[DFT (r2SCAN)] Co3 Fe2 Mn2 [Cm, no. 8] (remark: doubtful): formation energy = -0.01 eV atom⁻¹
[DFT (PBEsol)] P1 Te1 U1 [P4/nmm, no. 129]: elastic stiffness constant C13 = 73.52 GPa, elastic stiffness constant C33 = 105.7 GPa, elastic stiffness constant C44 = 6.48 GPa, max. atomic spin moment ms = 1.450 μ_B, polycrystalline Poisson's ratio ν (Hill average) = 0.415; vs expt.: P1 Te1 U1 (UGeTe type, I4/mmm): ordered moment 1.4 μB (for U)
[HISS] As1 Pd1 Rh1 [P4/nmm, no. 129] (remark: without LO-TO splitting): maximum zone-center phonon frequency (no LO-TO splitting) = 302 cm-1
[DFT (r2SCAN)] Ga3BAs4 [Cm]: bulk modulus B = 83 GPa
[DFT (r2SCAN)] SrLi2InGe [I4mm]: crystallographic density Dx = 4.013 g/cm^3, average nearest-neighbor distance = 2.781 Å, lattice constant a = 4.580 Å, c-axis length = 11.40 Å, Li-site bond length averaged over the 8 nearest neighbours = 3.003 Å
[rSCAN] rock-salt YN [Fm-3m, no. 225]: mean atomic volume = 14.6 Å³/atom; vs expt.: volume 14.50 Å³/atom (diffraction)
[DFT (PBEsol)] Al1 Fe14 Mn1 [Cmmm, no. 65], [001] axis strained uniaxially by +1%: density of electronic states g(E) within roughly 0.4 eV on either side of the Fermi level = 1.042 states/eV per atom, spin polarization around the Fermi energy = 24.88 %, max. atomic spin moment ms = 2.190 μ_B, strain energy Es = 0.864 meV/atom, uniaxial normal stress (compression negative) = 2.673 GPa
[hybrid DFT (HSE06)] alpha-BiTaO4: photon energy at which the absorption coefficient reaches 10 μm⁻¹ = 5.064 eV, reflectivity at 589 nm = 16.69 %, n(589 nm) = 2.381, extinction coefficient κ (λ = 589 nm) = 0.000, n(193 nm) = 2.913, extinction coefficient κ (λ = 193 nm) = 2.009
[hybrid DFT (HSE06)] LaCuF6 [R-3]: max. atomic spin moment ms = 1.237 μ_B
[PET-OMAD-S (machine-learned potential)] As1 Ga2 In2 N3 [R3m, no. 160]: bulk modulus B = 112 GPa
[mBEEF] Ir1 Mo1 Ta6 W4 [Imm2, no. 44] (remark: doubtful: it includes the strain energy of another functional's geometry): formation energy = -0.23 eV atom⁻¹
[DFT (r2SCAN)] Bi2 O2 S1 [Pnnm, no. 58] (remark: doubtful: the cell's symmetry or starting geometry may have kept it from a lower structure): median optical transition energy = 4.563 eV
[PET-OMat-S (machine-learned potential)] Sb1 Te1 U1 [I4/mmm, no. 139]: formation energy = -0.52 eV atom⁻¹
[BLYP] In2 Pd3 Sc1 [P4/mmm, no. 123]: density of electronic states g(E) within roughly 0.2 eV on either side of the Fermi level = 0.462 states/eV per atom
[WC] Au1 Bi1 [P6_3/mmc, no. 194]: mean atomic volume = 25.2 Å³/atom
[PET-OMat-S (machine-learned potential)] In6 Mg1 Sc1 [P4/mmm, no. 123]: elastic stiffness constant C44 = 14.94 GPa, polycrystalline Poisson's ratio ν (Hill average) = 0.376, speed of sound (longitudinal, polycrystalline) = 3.201 km/s, transverse acoustic velocity vT in polycrystalline form = 1.426 km/s, Debye temperature from elastic constants = 165.6 K
[DFT (r2SCAN)] Ru4PdGa5 [P4/mmm]: density of electronic states g(E) within roughly 0.2 eV on either side of the Fermi level = 0.628 states/eV per atom, Hill shear modulus = 89.41 GPa, Hill-averaged Young's modulus = 234.7 GPa, elastic stiffness constant C11 = 307.7 GPa, elastic stiffness constant C12 = 164.4 GPa, elastic stiffness constant C13 = 153.7 GPa
[SevenNet-l3i5 (machine-learned potential)] Ba1 Bi2 Ca2 O1 Sr1 [I4mm, no. 107]: bulk modulus B = 37 GPa
[r2SCAN+rVV10] Ge1 O8 Pb5 [P-1, no. 2], biaxially strained by -2% in the (001) plane (remark: doubtful): harmonic mean of the directional hole effective masses = 1.378 m0
[hybrid DFT (HSE06)] Cd1 Mn3 Se2 Te2 [R3m, no. 160], in the CdZn3Se2Te2 lattice: average nearest-neighbor distance = 2.573 Å, Mn-site bond length averaged over the 4 nearest neighbours = 2.609 Å
[r2SCAN0] Mg3Sn4GeO8 [Pm], at 6 GPa: calculated Eg = 1.71 eV
[DFT (PBEsol)] Ce1 Ir3 [R-3m, no. 166], [11-20] axis strained uniaxially by -0.8%: mean atomic volume = 17.4 Å³/atom; vs expt.: unstrained Ce1 Ir3 (R-3m): volume 17.65 Å³/atom (diffraction)
[DFT (r2SCAN)] Ti2W3O12 [Pbcn]: calculated Eg = 0.00 eV
[DFT (PBEsol)] TiTa2W5 [Pm]: density of electronic states g(E) within roughly 0.2 eV on either side of the Fermi level = 0.805 states/eV per atom